1. SnH$_6$S$_2$Cl$_6$ (P321): HSE06 with spin-orbit coupling HSE06 spin-splitting energy ΔE at the VBM 4 meV, valley splitting at the valence band maximum (HSE06) 0.000 meV
2. CaAl2Si2-type BaCd2As2 (P-3m1): DFT (r2SCAN) magnetization M 0.00 μB per atom
3. Sr2Mg16In (R3m), (11-20) surface: DFT (r2SCAN) surface energy σ 0.72 J m⁻²
4. In$_2$Cu$_2$SeS$_3$ (C2): DFT (r2SCAN) formation enthalpy -0.62 eV/atom
5. InAsTe3 (P21/m): r²SCAN+rVV10 phonon mean free path at 50% cumulative lattice thermal conductivity at room temperature (BTE, r2SCAN) 20.8 nm, four-phonon (4ph) share of scattering among the phonons responsible for heat transport at room temperature from the Peierls–Boltzmann equation in r2SCAN 7.0 %
6. (110)-oriented NiVP surface (Pnma): DFT (r2SCAN) surface energy σ 2.02 J m⁻²
7. Sr6BiO8 (Fm-3m): r²SCAN, from the optical spectrum plasma frequency of the conduction electrons 1.23 eV
8. La$_{10}$Si$_8$O$_3$ (P6/mmm): Meep, on r²SCAN+rVV10 wire-grid polarizer extinction ratio at 193 nm 17.4 dB, 193 nm transmittance as a wire-grid polarizer 28 %
9. AlAu$_2$Zr$_3$ (Fd-3m): DFT (r2SCAN) theoretical density 9.77 g/cc, energy above the convex hull of competing phases 70 meV/atom, energy of cohesion 5.11 eV/atom, Fermi-level density of states 0.69 per eV per atom
10. TiCa$_4$N$_4$ (P-1): Boltzmann equation in r²SCAN wave-like tunneling fraction of the lattice thermal conductivity at room temperature from the Boltzmann transport equation with r2SCAN 11.63 %, ratio of maximum to minimum directional lattice thermal conductivity at room temperature from the Boltzmann transport equation with the r2SCAN functional 1.29, minimum principal component of κ$_{ph}$(300 K) from the BTE at the r²SCAN level 4.26 W/m·K, average phonon broadening relative to mode frequency at room temperature from the BTE with the r2SCAN functional 1.98 %, directionally averaged lattice thermal conductivity κ$_L$ at room temperature from the r2SCAN phonon BTE 4.74 W/m·K, mean phonon thermal conductivity κ$_{ph}$ at room temperature and 20 nm grain size calculated with the r2SCAN functional 2.51 W/m·K
11. Sn$_2$Co (I4/mcm): DFT (r2SCAN) theoretical density 9.04 g/cc, energy above the convex hull of competing phases 112 meV/atom, energy of cohesion 3.64 eV/atom, Fermi-level density of states 0.29 per eV per atom
12. Co$_3$Ti$_4$ (R-3): DFT (r2SCAN) atomic volume 13.8 Å^3/atom
13. InSe2 (C2/m): HSE06+D3 formation enthalpy -0.48 eV/atom
14. anticotunnite Na$_2$S: hybrid DFT (HSE06) calculated band gap E$_g$ 3.21 eV
15. (100)-oriented TaBr$_4$Cl surface (P-1): DFT (r2SCAN) surface energy σ 0.03 J m⁻²
16. TiMnCaSrO$_6$ (Pma2): r²SCAN+U lowest optical phonon frequency -89 cm-1
17. (101)-oriented Ti$_2$AlO$_5$ surface (C2/m): DFT (r2SCAN) work function 3.51 eV
18. AlPd$_6$Y$_{12}$ (Im-3): DFT (r2SCAN) magnetization M 0.00 μB per atom
19. ZnSe (P6$_2$22): AMSET without the carriers' screening of phonons (r²SCAN's bands fitted to HSE06's, with spin-orbit coupling) ratio of POP to total scattering rate for electrons in the pristine crystal at T = 600 K 97 %, AMSET n-type PF_best/PF_worst at 600 K and the optimal doping for the best axis 1.0, maximum n-type power factor along the best axis at 600 K (AMSET) 4.4 μW/(cm K²), σ (AMSET, n$_e$ = 10¹⁹ cm⁻³, T = 600 K) 219 S/cm, AMSET-calculated mobility at 600 K for an electron concentration of 10¹⁹ cm⁻³ 136 cm²/Vs
20. SnZrS$_3$ (Pnma): HSE06+D3 atomic volume 22.5 Å^3/atom [measured: volume = 23.63 Å³/atom (295 K, diffraction)]
21. Ca3TeO6 (R-3), temperature: 300: Boltzmann equation in PET-MAD, on a structure that the potential relaxed and DFT didn't off-diagonal fraction κ$_{OD}$/κ$_L$ at room temperature (phonon Boltzmann transport, MLFF) 4.33 %, τ$_{4ph}$⁻¹/τ$_{tot}$⁻¹ for heat-carrying phonons at room temperature (machine-learned potential, Boltzmann equation) 2.5 %, phonon mean-free-path at a normalised accumulated thermal conductivity of 0.5 at room temperature (Peierls–Boltzmann equation, ML interatomic potential) 63.9 nm, BTE-calculated a-axis lattice thermal conductivity κ$_L$ at room temperature using a machine learning potential (MLP) 9.35 W/m·K, MLIP-based phonon thermal conductivity in the b direction at room temperature from Boltzmann transport theory 9.35 W/m·K, κ$_L$,c(300 K) from MLIP + phonon BTE 7.94 W/m·K
22. Al$_4$RaO$_7$ (Pnma): hybrid DFT (HSE06) calculated minimum direct band gap 5.89 eV, calculated SOC-corrected band gap 5.80 eV
23. YLa$_3$Se$_6$ (R-3): a fit to the RPA's screening (on r²SCAN's bands) inverse screening radius 1.19 Å⁻¹
24. (10-10)-oriented Sr$_3$Ra$_3$Sb$_2$N$_2$ surface (P6$_3$/mmc): r²SCAN+rVV10 (remark: may be polar) surface energy σ 0.70 J m⁻²